Simulation summary

1. K2NaSb (space group P63/mmc): r2SCAN V/N 37.5 A^3/atom
2. BaPd2Sn (space group P63/mmc, No. 194): r2SCAN+rVV10 V/N 25.5 A^3/atom
3. TaMo7 (space group Immm): r2SCAN V/N 15.9 A^3/atom
4. NiFeO(PO4) (space group Pnma, No. 62): r2SCAN V/N 10.7 A^3/atom [measured: volume = 10.75 Å³/atom (diffraction)]